DFT results

post-perovskite CaPtO3 / HSE06 / calculated E_gap: 3.1 eV
orthorhombic MgCd3Te4 in #38, (124) face / r2SCAN+rVV10 / specific surface energy: 0.4 J/m^2
orthorhombic Mg2ZnSe2S in #36 / HSE06 / calculated E_gap: 3.6 eV
chalcopyrite copper thiogallate / an optimally tuned hybrid with spin-orbit coupling / calculated E_gap: 2.4 eV [experimental value: band gap 2.4 eV (chalcopyrite)]
orthorhombic ZrAsS in #71, (011) face / r2SCAN+rVV10 / specific surface energy: 0.8 J/m^2
orthorhombic Si2(CN2)N2 in #41, (100) face / r2SCAN+rVV10 / valence band maximum below the vacuum level: 6.8 eV
TlYTe4 in P4/nbm / HSE06 / calculated E_gap: 0.5 eV
MgV2O5 in Pmmn / r2SCAN+U / maximum local magnetic moment: 0.72 μ_B / spontaneous magnetization: 0.00 T / ferromagnetic stabilization energy relative to the lowest competing magnetic order: -7 meV per magnetic atom